Task: estimate the PBEsol+D3(BJ) result for an atomically thin sheet of Zn2PBr.
Answer: theoretical energy gap 0.62 eV

Task: estimate the PBE+D3(BJ) result for InB5N5P (space group P3m1, no. 156).
Answer: volume 9.9 Å³ per atom

Task: estimate the DFT (r2SCAN) result for Ba3BPO3 (space group P6_3/mmc, no. 194) (under biaxial strain of +1% in the (0001) plane).
Answer: volume 22.7 Å³ per atom
As measured, unstrained Ba3BPO3 (P63/mmc) has a volume of 22.13 Å³/atom (diffraction).

Q: What does DFT (PBE) give for Pb3Si3N8 (space group Pm, no. 6)?
A: The D_calc is 6.790 g/cm3, the mean nearest-neighbor separation is 1.865 angstrom, the lattice parameter along the a axis is 8.215 angstrom, the b-axis lattice constant is 3.195 angstrom, the length of lattice vector c is 8.644 angstrom and the angle between the a and c axes of the conventional cell is 118.1 °.

Q: What does optB86b-vdW give for TiCrN2 (titanium chromium nitride) (space group P4/mmm, no. 123) (under biaxial strain of +2.4% in the (110) plane)?
A: The theoretical energy gap is 0.00 eV.

Task: estimate the DFT (r2SCAN) result for ordered K0.5Na0.5TaO3 (space group P4/mmm, no. 123).
Answer: bulk modulus 211 GPa

Q: What does DFT (PBE) give for half-Heusler MgAuSn (space group F-43m) (at 1.5 GPa)?
A: The electronic density of states near the Fermi level (within about 0.2 eV) is 0.344 states/eV per atom, the average vF is 9.932 10⁵ m/s, the direction-averaged Drude plasma frequency is 6.490 eV and the directionally averaged resistivity–mean free path product is 12.38 10⁻¹⁶ Ω m².

Q: What does GFN1-xTB (tight binding) give for ordered Si0.5Sn0.5 (space group Pmma, no. 51) (under biaxial strain of -1.2% in the (100) plane) (remark: without LO-TO splitting)?
A: The highest optical phonon frequency at Γ is 467 cm-1.

Q: What does DFT (LDA) give for LiCaGa2 intermetallic (space group F-43m, no. 216) (at the lattice parameters of LiCaPb2)?
A: The electronic density of states near the Fermi level (within about 0.2 eV) is 0.691 states/eV per atom and the average vF is 5.586 10⁵ m/s.

Task: estimate the DFT (PBE) result for alpha-quartz-type GaAsO4 (under biaxial strain of +1.6% in the (10-10) plane).
Answer: theoretical energy gap 3.28 eV

Q: What does DFT (PBE) give for Ni8Pb2Sb (nickel lead antimonide) (space group P4/mmm, no. 123)?
A: The highest spin magnetic moment among all atomic sites is 0.000 Bohr magnetons.

Q: What does DFT (r2SCAN) give for c-BN (under biaxial strain of -1.6% in the (001) plane)?
A: The volume is 5.7 Å³ per atom.
In the lab, unstrained BN (F-43m) shows a volume of 5.91 Å³/atom (diffraction).

Task: estimate the DFT (PBE) result for Nb2AsP (space group Cm).
Answer: volume 16.8 Å³ per atom

Task: estimate the BLYP+D3(BJ) result for berndtite (SnS2) (space group P-3m1, no. 164) (under biaxial strain of +1.6% in the (0001) plane) (remark: doubtful: it relaxed to a cell whose proportions differ from the given one's by over 8%).
Answer: strain-induced change in total energy 4.357 meV per atom and ⟨σ∥⟩ (tension positive) 1.868 GPa

Q: What does DFT (r2SCAN) give for Ti2CN (space group Pmmn, no. 59)?
A: The lattice parameter along the a axis is 3.028 angstrom, the b-axis lattice constant is 4.278 angstrom, the length of lattice vector c is 6.074 angstrom, the D_calc is 5.139 g/cm3, the mean nearest-neighbor separation is 2.127 angstrom and the smallest first-neighbour distance of nitrogen is 2.139 angstrom.

Q: What does DFT (PBEsol) give for CoB (cobalt boride) (space group Pnma, no. 62) (under biaxial strain of -2.25% in the (001) plane)?
A: The lattice parameter along the a axis is 4.964 angstrom, the b-axis lattice constant is 2.981 angstrom, the length of lattice vector c is 3.962 angstrom, the D_calc is 7.902 g/cm3, the mean nearest-neighbor separation is 1.938 angstrom and the smallest first-neighbour distance of cobalt is 2.051 angstrom.
Experimentally, CoB (Pnma) has a = 5.243, b = 3.037, c = 3.948 Å (diffraction, on the paper's own axes). Experimentally, unstrained CoB (orthorhombic, Pnma) has a density of 7.25 g/cm³.

Q: What does DFT (PBEsol) give for Ta2NbMoC4 (tantalum niobium molybdenum carbide) (space group C2/m, no. 12) (under biaxial strain of -1.5% in the (100) plane)?
A: The electronic density of states near the Fermi level (within about 0.2 eV) is 0.325 states/eV per atom, the strain-induced change in total energy is 9.972 meV per atom and the ⟨σ∥⟩ (tension positive) is -9.556 GPa.

Q: What does PET-OMat-S (machine-learned potential) give for PdSn4 intermetallic (space group Ccce, no. 68)?
A: The volume is 24.9 Å³ per atom.
In experiments on PdSn4 (Ccce), the volume is 23.55 Å³/atom (diffraction).

Task: estimate the PBE+D3 result for ordered AlP0.5As0.5 (space group P-4m2, no. 115) (under biaxial strain of +1.2% in the (001) plane).
Answer: theoretical energy gap 1.45 eV

Q: What does DFT (PBEsol) give for BaSnTi2O6 (barium tin titanium oxide) (space group P4/mmm, no. 123) (remark: without LO-TO splitting)?
A: The highest optical phonon frequency at Γ is 701 cm-1.

Task: estimate the DFT (LDA) result for WReS3Se (space group P3m1).
Answer: electronic density of states near the Fermi level (within about 0.2 eV) 0.593 states/eV per atom and highest spin magnetic moment among all atomic sites 0.005 Bohr magnetons

Task: estimate the DFT (PBEsol) result for VSnS4 (space group P3m1) (-2.25% biaxial strain in the (0001) plane).
Answer: theoretical energy gap 0.00 eV

Task: estimate the DFT (LDA) result for HfSnCl8 (hafnium tin chloride) (space group P2, no. 3) (remark: doubtful).
Answer: directionally averaged hole effective mass (harmonic mean) 1.542 m_e

Task: estimate the DFT (r2SCAN) result for Mn6AuInC2 (space group P4/mmm).
Answer: electronic DOS g(EF) 0.415 states/eV per atom, degree of spin polarisation around EF -11.51 % and highest spin magnetic moment among all atomic sites 3.042 Bohr magnetons

Task: estimate the vdW-DF-cx result for Ge2BiSbSe5 (space group R3m) (remark: doubtful: the gap is so narrow that the bands may be crossed or inverted).
Answer: theoretical Eg (direct) 0.214 eV

Q: What does DFT (PBE) give for an atomically thin sheet of CrBr3 (chromium bromide) (isotropic in-plane strain of +1.5%)?
A: The net magnetization is 0.75 μ_B/atom.

Q: What does DFT (r2SCAN) give for ordered In0.5Al0.5Sb (space group R3m, no. 160)?
A: The lowest ω_opt(Γ) (< 0 if imaginary) is 42.33 cm-1.

Q: What does DFT (r2SCAN) give for PbSi4C5 (space group R3m, no. 160) (+1% [0001] uniaxial strain) (remark: doubtful: the gap is so narrow that the bands may be crossed or inverted)?
A: The theoretical Eg (direct) is 0.924 eV.

Q: What does DFT (PBEsol) give for Sc4InAl2GaN8 (space group P2/m) (+1% uniaxial strain along [010])?
A: The volume is 10.6 Å³ per atom.

Task: estimate the DFT (LDA) result for Mo4IrPt3 (space group Pmm2) (-2.25% biaxial strain in the (001) plane, other dimensions held).
Answer: electronic density of states near the Fermi level (within about 0.2 eV) 0.541 states/eV per atom and ⟨σ∥⟩ (tension positive) -20.55 GPa

Task: estimate the DFT (PBE) result for NaPb2Se6I (space group Fm-3m, no. 225).
Answer: electronic density of states near the Fermi level (within about 0.2 eV) 0.742 states/eV per atom

Task: estimate the DFT (PBEsol) result for an atomically thin sheet of CdTeMoO6 (-1.5% in-plane uniaxial strain perpendicular to the shortest lattice vector).
Answer: VBM depth below vacuum 8.02 eV